We ran HSE06 on Pt3Ag2Cu in No. 164 (-2% uniaxial strain along [11-20]) and found that its volume per atom is 15.1 Å³/atom.

Measurements on Cu3N (cubic anti-ReO3, Pm-3m) find a highest zone-centre phonon of 629.1 cm⁻¹ (film, FTIR reflectivity and transmissivity). When cubic Cu3N (+0.8% biaxial strain in the (110) plane) is calculated with r2SCAN (remark: without LO-TO splitting), the ω_max(Γ) is 674 1/cm.

We ran optB88-vdW on Hf2TiCN2 in No. 139 and found that its computed bandgap energy is 0.00 eV.

We ran r2SCAN on Sc2InN3 in No. 164 and found that its bulk modulus is 204 GPa.

When ordered Rb0.5Na0.5O3 in No. 12 is calculated with r2SCAN, the volume per atom is 15.1 Å³/atom.

When YTi2N3 in No. 139 is calculated with MS0, the volume per atom is 11.3 Å³/atom.

We ran r2SCAN on TaNi3 in No. 223 and found that its heat of formation is -0.25 eV atom⁻¹.

When H2InF5 in No. 1 is calculated with HSE06+D3(BJ), the computed lowest direct band-gap energy E_dir is 7.125 eV.

When NbRuNiAl in No. 119 (at 6 GPa) is calculated with HSE06, the volume per atom is 13.5 Å³/atom.

We ran PBEsol on Al2CO in No. 166 (remark: without LO-TO splitting) and found that its ω_max(Γ) is 759 1/cm.

When In2B2PSb3 in No. 160 is calculated with r2SCAN, the volume per atom is 23.8 Å³/atom.

We ran CAM-B3LYP on SnBrI3 in No. 4 (at 2 GPa) and found that its computed bandgap energy is 4.64 eV.